Calculated properties

[PBE] half-Heusler PtSnTi, biaxially strained by +3% in the (001) plane: volume = 20.7 Å³/atom [measured: unstrained PtSnTi (F-43m): volume 19.48 Å³/atom (diffraction)]
[PBE] ScLuAl2O6 (space group P-3m1): volume = 11.1 Å³/atom
[PBE] CdHgTe2 (space group R3m), under uniaxial strain of +4.5% in the [0001] direction: volume = 37.8 Å³/atom
[PBE] HfO6RuSr2 (space group P4/mmm): volume = 13.4 Å³/atom
[optB88-vdW] S2SeZn3 (space group P3m1): volume = 21.5 Å³/atom
[r2SCAN] O6Pb2SnTi (space group P4mm), biaxially strained by +2% in the (001) plane: volume = 13.5 Å³/atom
[SevenNet-0 (machine-learned potential)] Ag2Br3 (space group R-3c): volume = 27.2 Å³/atom
[PBEsol] MgCr2O4 (space group I41/amd): volume = 10.2 Å³/atom [measured: volume 10.31 Å³/atom (diffraction)]
[PET-OMAD-S (machine-learned potential)] CNTi2 (space group R-3m), biaxially strained by +2% in the (0001) plane: volume = 9.8 Å³/atom
[PBE+D3(BJ)] InSb3Se2Te4 (space group R3m): volume = 29.2 Å³/atom
[PBEsol] Co4Hf5Ni (space group P4/mmm): volume = 15.0 Å³/atom
[RPBE] rock-salt SnTe (space group Fm-3m): volume = 33.8 Å³/atom [measured: volume 31.11 Å³/atom (diffraction)]
[PET-OMat-S (machine-learned potential)] Sn4As3 (space group R-3m): volume = 26.3 Å³/atom [measured: volume 24.76 Å³/atom (diffraction)]
[PBE] HfTiO4 (hafnium titanate) (space group P-421m): volume = 11.7 Å³/atom
[PBE] BiNaSSe (space group I41md), biaxially strained by -1.5% in the (110) plane: volume = 25.0 Å³/atom
[PBE] TiSi (titanium monosilicide) (space group Cmmm): volume = 14.6 Å³/atom
[MEAM (force field)] Fe2Ni (space group Cmcm) (remark: doubtful: it relaxed to a cell whose proportions differ from the given one's by over 8%): volume = 11.6 Å³/atom
[PBEsol] YCuOS (space group Pmm2), +1.6% biaxial strain in the (001) plane: volume = 16.8 Å³/atom
[PET-MAD-S 1.6 (machine-learned potential)] F6InKLi2 (space group Fm-3m): volume = 18.0 Å³/atom
[PET-OMAD-S (machine-learned potential)] RbOH (rubidium hydroxide) (space group P21/m), biaxially strained by +1.5% in the (010) plane: volume = 16.9 Å³/atom
[r2SCAN] L12 AlCu3: volume = 12.1 Å³/atom
[PET-MAD-S 1.6+D3(BJ) (machine-learned potential)] AlGa2InN6Y2 (space group P1), P1 ordering, 57% unlike pairs: volume = 13.6 Å³/atom
[PBE+D3] wurtzite aluminum phosphide, at p = 1 GPa: volume = 20.3 Å³/atom
[PBE+D3(BJ)] AsGa4Sb3 (space group P-43m): volume = 27.3 Å³/atom